Q: What does r²SCAN give for WMoN<sub>2</sub> (space group Pmm2)?
A: The cell volume per atom is 10.2 A^3/atom.

Task: estimate the rVV10 result for SnTiS2Se2 (space group P3m1).
Answer: cell volume per atom 23.4 A^3/atom

Q: What does PET-OMAD-S+D3(BJ) (machine-learned potential) give for CaBe<sub>2</sub>As<sub>2</sub> (space group P-3m1) (uniaxially strained by -1% along [0001])?
A: The cell volume per atom is 16.5 A^3/atom.

Task: estimate the PBEsol result for Cu<sub>2</sub>SnBi (space group P-6m2).
Answer: cell volume per atom 19.7 A^3/atom

Task: estimate the SevenNet-0 (machine-learned potential) result for MgCd3S2Se2 (space group Amm2) (+2.4% biaxial strain in the (010) plane).
Answer: cell volume per atom 27.9 A^3/atom

Task: estimate the PBE result for Li<sub>2</sub>PdP<sub>2</sub>O<sub>7</sub> (space group Imma).
Answer: cell volume per atom 13.0 A^3/atom
In experiments on it, the volume is 11.42 Å³/atom (diffraction).

Task: estimate the PET-MAD-S 1.6 (machine-learned potential) result for InBSH<sub>4</sub> (space group F-43m).
Answer: cell volume per atom 9.9 A^3/atom

Task: estimate the rev-vdW-DF2 result for InBr (space group Cmcm).
Answer: cell volume per atom 32.2 A^3/atom
In experiments on it, the volume is 32.67 Å³/atom (diffraction).

Q: What does PBE+U give for SrFe<sub>2</sub>B<sub>2</sub>O<sub>7</sub> (space group R32)?
A: The cell volume per atom is 15.7 A^3/atom.

Task: estimate the PBEsol result for GaInAl₂N₄ (space group P2/m).
Answer: cell volume per atom 9.7 A^3/atom

Task: estimate the PBE result for CsCl-type MgRh (space group Pm-3m).
Answer: cell volume per atom 15.7 A^3/atom
When it is measured, the volume is 14.88 Å³/atom (diffraction).

Task: estimate the PET-OMat-S (machine-learned potential) result for La<sub>2</sub>TiFeO<sub>6</sub> (space group Fm-3m).
Answer: cell volume per atom 12.0 A^3/atom

Q: What does BLYP give for Nb<sub>4</sub>N (space group Pm-3m)?
A: The cell volume per atom is 16.7 A^3/atom.

Task: estimate the PBEsol result for Ti<sub>6</sub>Ni<sub>7</sub>Ga<sub>16</sub> (space group Fm-3m) (at a pressure of 1.5 GPa).
Answer: cell volume per atom 13.7 A^3/atom

Q: What does PBEsol give for Mn<sub>2</sub>FeNi (space group P4/mmm) (under biaxial strain of -0.75% in the (100) plane)?
A: The cell volume per atom is 11.2 A^3/atom.

Q: What does PET-MAD-S 1.6 (machine-learned potential) give for gamma-Ge3N4 (space group Fd-3m) (-0.75% biaxial strain in the (001) plane)?
A: The cell volume per atom is 9.8 A^3/atom.